* Hf2 O7 Pb1 Zr1 (#11): MACE-MPA-0 (machine-learned potential) volume per atom 15 Å³/atom
* C2H4O2SSe (#7), pressure: 3 GPa: r2SCAN+D3(BJ) volume per atom 10 Å³/atom [measured: C2H4O2SSe (Pc) at ambient pressure: volume 11.87 Å³/atom (173 K, diffraction)]